According to PBE+U, LiSrNiF6 [P-31c] has a formation energy of -3.02 eV/atom.
At the DFT (r2SCAN) level, Cd₃SSeTe [P3m1] shows a mean electron effective mass of 0.10 m_e.
According to PET-OMat-S (machine-learned potential), RuSi [F-43m] has an energy relative to the P213 structure of 922.0 meV/atom.
As measured, SiO2 (P42/mnm) has an optical gap of 8.75 eV (single crystal, 290 K, optical absorption threshold). According to GW (G0W0@LDA), stishovite (silica) has a calculated smallest direct gap of 8.063 eV.
According to DFT-PBEsol, Ga₃AlP₄ [R3m] has a calculated smallest direct gap of 1.707 eV.
At the PET-OMat-S (machine-learned potential) level, SrNb₂C₂ [P2/m] shows a lowest optical phonon at the zone centre (negative if imaginary) of 102.7 cm⁻¹.
Experimentally, Li (Im-3m) has a C44 of 8.78 GPa (bcc, single crystal, 298 K) and a Poisson's ratio of 0.36 (bcc). At the DFT-PBEsol level, Li [Im-3m] shows an elastic constant C44 of 10.84 GPa and a Poisson's ratio (Hill average) of 0.356.
According to PBE+D3(BJ), W₂S₃Te [P-3m1] has a volume of 19.0 Å³/atom.
According to DFT-PBEsol, KEuHfWO₆ [F-43m] (under 4.5 GPa pressure) has a largest spin moment on one atom of 6.723 μB.
According to TPSS, Sr₂NbSnO₆ [P4/mmm] has a calculated band gap of 0.00 eV.
According to GFN1-xTB (tight binding), Al2PAs [Cm] has a shear modulus (Hill average) of 33.66 GPa, a Young's modulus (Hill average) of 86.79 GPa, a Poisson's ratio (Hill average) of 0.289, a Vickers hardness (empirical estimate) of 5.082 GPa, a longitudinal speed of sound in a polycrystal of 6.058 km/s and a transverse speed of sound in a polycrystal of 3.298 km/s.
According to GW (G0W0@PBE), W₂SeTe₃ [P3m1] (remark: doubtful) has a calculated band gap of 0.86 eV.
According to rev-vdW-DF2, GeBi₂Sb₂Te₇ [P3m1] (strained +0.75% in shear between [1-100] and [0001]) has a calculated smallest direct gap of 0.250 eV.
According to DFT (r2SCAN), Ru3SnC [Pm-3m] (on the lattice of Mn3SnC) has a calculated band gap of 0.00 eV.
According to DFT (r2SCAN), SnSi3C2Ge2 [Cm] (+0.5% biaxial strain in the (001) plane) (remark: doubtful: the gap is so narrow that the bands may be crossed or inverted) has a calculated band gap of 0.05 eV.
Measurements on unstrained Ga (Cmce) find a band gap of 0 eV (a metal, no gap). According to SCAN, gallium-II [I-43d] (+1.6% uniaxial strain parallel to [111]) has a calculated band gap of 0.00 eV.
According to DFT (r2SCAN), lanthanum lutetium oxide [C2/m] (+1% uniaxial strain parallel to [100]) has a volume of 14.8 Å³/atom.
Experiment gives unstrained Te (P3121) a volume of 33.99 Å³/atom (diffraction). According to CHGNet 0.3.0 (machine-learned potential), trigonal tellurium ((0001) in-plane biaxial strain of +1%) (remark: doubtful: it relaxed to a cell whose proportions differ from the given one's by over 8%) has a volume of 38.5 Å³/atom.
At the BLYP level, InCuH2O2 [P-4m2] (at 2 GPa) shows a calculated band gap of 0.00 eV.
According to DFT-PBE, YScAlN₃ [I4mm] (under 9 GPa pressure) has a lattice constant a of 3.215 Å, a lattice constant c of 13.28 Å, a density of 4.909 g/cm³, a mean distance to the nearest neighbour of 2.056 Å, a shortest distance from Y to its first shell of neighbours of 2.258 Å and a longest distance from Y to its first shell of neighbours of 2.388 Å.
At the DFT-PBE level, Cu2H2OS [Pm] (-2.4% uniaxial strain along [010]) shows an energy relative to the unstrained cell of 1.090 meV/atom and a uniaxial stress, positive in tension of -1.195 GPa.
When Cu2O (Pn-3m) is measured, the volume is 12.97 Å³/atom (diffraction). According to PBEsol+D3(BJ), Cu2O [Pn-3m] has a volume of 12.5 Å³/atom.
At the revPBE level, Cs₂PtAuO₆ [Fm-3m] (remark: doubtful: it includes the strain energy of another functional's geometry) shows a formation energy of -0.10 eV/atom.
According to DFT-PBEsol, Pb₃ZrTi₂O₉ [Cmmm] has a volume of 12.8 Å³/atom.